Calculated properties

formula; symmetry; case; functional; remark; atomic volume [Å^3/atom]; measured
Y2CdSe4; No. 156; -; GGA-PBEsol; -; 32.7; -
Hf3ZrNb2N6; No. 164; -; MACE-MPA-0 (machine-learned potential); -; 11.6; -
LaCoO3; Imma; -; CHGNet 0.3.0 (machine-learned potential); -; 11.9; LaCoO3 (Pm-3m): volume 11.15 Å³/atom (diffraction)
sillimanite (Al2SiO5); Pnma; +3% biaxial strain in the (100) plane; GGA-PBEsol; -; 10.8; unstrained Al2SiO5 (Pnma): volume 10.37 Å³/atom (diffraction)
MgCdZn2S4; No. 6; (001) biaxial strain, ε = +1.5%; PET-MAD-S 1.6 (machine-learned potential); -; 22.0; -
SrPbGe2O6; P4/mmm; +2.25% uniaxial strain along [001]; r²SCAN; -; 11.3; -
TiWN2; No. 156; -; GGA-PBE; -; 11.9; -
Ba3Zr2SnO9; No. 123; -; rigid-ion Morse (force field); -; 14.5; -
NiAl; No. 194; -; GGA-PBEsol; -; 12.2; NiAl (Pm-3m): volume 11.96 Å³/atom (diffraction)
ScZrPt4; F-43m; -; GGA-PBEsol; -; 17.0; -
VSnTe4; No. 156; ferromagnetic (0001) sheets with alternating magnetization; PBE+D3(BJ); -; 27.7; -
Cu3AsS4; Pmn21; +0.5% biaxial strain in the (001) plane; PET-OMat-S (machine-learned potential); -; 18.7; unstrained Cu3AsS4 (Pmn21): volume 18.27 Å³/atom (diffraction)
NiAs-type TiSb; P63/mmc; -; GGA-PBEsol; -; 21.3; volume 22.91 Å³/atom (diffraction)
cubic CsPbCl3; -; (111) biaxial strain, ε = -1.6%; GGA-PBE; -; 36.4; unstrained CsPbCl3 (Pm-3m): volume 35.22 Å³/atom (diffraction)
ScTaCl8; P2; +1% biaxial strain in the (001) plane; PBE+D3(BJ); doubtful; 27.1; -
TiNbAlC; No. 164; [0001] axis strained uniaxially by -1.5%; GGA-PBEsol; -; 13.8; -